DFT results

[HSE06@PBE] MgZn₃O₄ (Pm), P = 2 GPa: calculated smallest direct gap = 3.041 eV; vs measured: Mg0.25Zn0.75O (alloy, wurtzite, P63mc): band gap = 3.8 eV (film, 300 K, optical absorption)
[hybrid DFT (HSE06)] Pb₃S₂Se (P3̄m1), under biaxial strain of -1% in the (0001) plane: calculated smallest direct gap = 0.705 eV
[LAK] SnO₂ (Fd3̄m): calculated smallest direct gap = 2.492 eV; vs measured: SnO2 (P42/mnm): band gap = 3.5 eV (approximate)
[HSE06@PBE] Ge3SiO8 (P2/m), +1.6% uniaxial strain along [001], other dimensions held: calculated smallest direct gap = 3.512 eV